DFT results

Within PET-OMat-S (machine-learned potential), tetragonal Ag2IBr (P4/mmm) is found to have a volume of 27.1 Å³ per atom.
trigonal Zn2Cd2Se2TeS (P31m) was studied in PET-MAD-S 1.6+D3(BJ) (machine-learned potential), where its shear modulus (Hill average) equals 19.29 GPa, its Young's modulus (Hill average) equals 51.76 GPa, its highest zone-centre vibration of the computed cell equals 279.9 cm⁻¹ and its energy relative to the P3m1 order equals -12.56 meV/atom.
Within PET-OMAD-S (machine-learned potential), Mg4SSeTe2 (I4/mmm) is found to have a transverse speed of sound in a polycrystal of 2.784 km/s and an elastic Debye temperature of 326.2 K.
monoclinic InSc2Y3N6 (Cm) was studied in SevenNet-0 (machine-learned potential), where its shear modulus (Hill average) equals 83.14 GPa, its Young's modulus (Hill average) equals 212.8 GPa, its Poisson's ratio (Hill average) equals 0.280, its longitudinal speed of sound in a polycrystal equals 6.892 km/s, its transverse speed of sound in a polycrystal equals 3.813 km/s and its elastic Debye temperature equals 531.9 K.
SnC (P63mc) was studied in RPBE, where its volume equals 16.8 Å³ per atom.
monoclinic SnGe2N4 (P2_1/m) (biaxially strained by -1.5% in the (100) plane) was studied in DFT-PBEsol, where its energy relative to the unstrained cell equals 5.068 meV/atom and its mean in-plane stress, positive in tension equals -3.803 GPa.
Within optB86b-vdW, monoclinic AlGa3As4 (Pc) (remark: doubtful: it includes the strain energy of another functional's geometry) is found to have an energy relative to the Pmm2 order of -0.007 meV/atom.
Within DFT-PBEsol, trigonal Ga2PAs (P3m1) (biaxially strained by -3% in the (10-10) plane) is found to have a lattice constant c of 6.252 Å, a density of 4.985 g/cm³, a mean distance to the nearest neighbour of 2.341 Å, a shortest distance from Ga to its first shell of neighbours of 2.317 Å, a longest distance from Ga to its first shell of neighbours of 2.404 Å and a strain normal to the (10-10) plane of 1.828 %.
Within PET-OMAD-S (machine-learned potential), tetragonal SiSn (I-4m2) is found to have a volume of 21.1 Å³ per atom.
tetragonal Nb2ZrBa3O9 (P4/mmm) was studied in DFT-PBE (remark: doubtful: it includes the strain energy of another functional's geometry), where its formation energy equals -2.96 eV per atom.
Within DFT-PBE, orthorhombic Zr2FeRbO6 (Amm2) (remark: not the ground state; doubtful: it includes the strain energy of another functional's geometry) is found to have a formation energy of -2.38 eV per atom.
TiRu2IrO8 (Cmm2) was studied in DFT-PBE, where its density of states within about 0.4 eV of the Fermi level equals 0.552 states/eV per atom.
Within SevenNet-l3i5 (machine-learned potential), Heusler MoCo2Si (Fm-3m) is found to have a lowest optical phonon at the zone centre (negative if imaginary) of -108.7 cm⁻¹.
MoB (I41/amd) was studied in DFT-r2SCAN, where its volume equals 10.3 Å³ per atom. Experiment gives it a volume of 10.23 Å³/atom (diffraction).
Within PW91, orthorhombic AuBa2SbS4 (Pmmm) is found to have a density of states within about 0.2 eV of the Fermi level of 0.234 states/eV per atom.
Within MACE-MPA-0 (machine-learned potential), monoclinic Al5Co4NbTi2 (Pm) (under biaxial strain of -2.25% in the (100) plane, other dimensions fixed) is found to have an energy relative to the unstrained cell of 15.61 meV/atom and a mean in-plane stress, positive in tension of -8.558 GPa.
Within PW91, wurtzite InN (P63mc) is found to have a volume of 16.1 Å³ per atom. When it is measured, the volume is 15.39 Å³/atom (diffraction).
Within DFT-PBE, skutterudite NiSb3 is found to have a volume of 25.2 Å³ per atom.
Within MS2, orthorhombic Ti2NbHfO8 (Cmm2) (remark: doubtful: it includes the strain energy of another functional's geometry) is found to have a formation energy of -3.20 eV per atom.
Within GFN1-xTB (tight binding), In5AlN6 (P3m1) (+1.5% biaxial strain in the (0001) plane) is found to have an energy relative to the unstrained cell of 3.048 meV/atom and a mean in-plane stress, positive in tension of 1.933 GPa.
rhombohedral Zn2SnMg2O5 (R3m) was studied in PW91, where its formation energy equals -1.80 eV per atom.
Within PET-OMat-S (machine-learned potential), Sc2GaN3 (Immm) (+3.6% uniaxial strain along [100], other dimensions held) is found to have an energy relative to the unstrained cell of 17.29 meV/atom and a uniaxial stress, positive in tension of 13.46 GPa.
Within DFT-PBE, murdochite-type Ni6MnO8 (Fm-3m) (remark: not the ground state) is found to have a lowest optical phonon at the zone centre (negative if imaginary) of 110.9 cm⁻¹.
Within DFT (LDA), rock-salt YSe (Fm-3m) (+1.2% biaxial strain in the (001) plane) is found to have a density of states within about 0.2 eV of the Fermi level of 0.486 states/eV per atom, a mean Fermi velocity of 8.498 10⁵ m/s, an energy relative to the unstrained cell of 4.676 meV/atom and a mean in-plane stress, positive in tension of 2.805 GPa.
Within PET-OMat-S (machine-learned potential), monoclinic V3CN2 (C2/m) is found to have a shear modulus (Hill average) of 163.6 GPa, a Young's modulus (Hill average) of 413.9 GPa, a Poisson's ratio (Hill average) of 0.265, a longitudinal speed of sound in a polycrystal of 9.220 km/s, a transverse speed of sound in a polycrystal of 5.212 km/s and an elastic Debye temperature of 833.9 K.
Within DFT-HSE06, CsCu2Cl3 (Cmcm) is found to have a theoretical smallest direct gap of 3.685 eV. In experiments on CsCu2Cl3 (Cmcm), the optical gap is 4.33 eV (film, 90 K, optical absorption).
monoclinic PdMgTe4 (P2_1/c) (biaxially strained by -1% in the (010) plane) was studied in DFT-PBE, where its density of states within about 0.4 eV of the Fermi level equals 0.457 states/eV per atom, its energy relative to the unstrained cell equals 1.162 meV/atom and its mean in-plane stress, positive in tension equals -0.688 GPa.
trigonal Mg3SeTe2 (P3m1) (biaxially strained by +0.5% in the (0001) plane) was studied in CHGNet 0.3.0+D3(BJ) (machine-learned potential), where its volume equals 30.4 Å³ per atom.
SrO (P4/nmm) was studied in rev-vdW-DF2, where its theoretical band gap equals 3.20 eV. Experiment gives SrO (Fm-3m) a band gap of 5.8 eV.
Within DFT-PBE, a sheet of Fe2AsI (+1% uniaxial strain in its plane, at right angles to a shortest lattice vector) (remark: doubtful) is found to have a work function of 5.16 eV.
Within DFT (LDA), Hg2SSe (P3m1) is found to have a lowest optical phonon at the zone centre (negative if imaginary) of 14.34 cm⁻¹.
Sc3InGaN5 (I4mm) was studied in DFT-PBEsol, where its volume equals 11.2 Å³ per atom.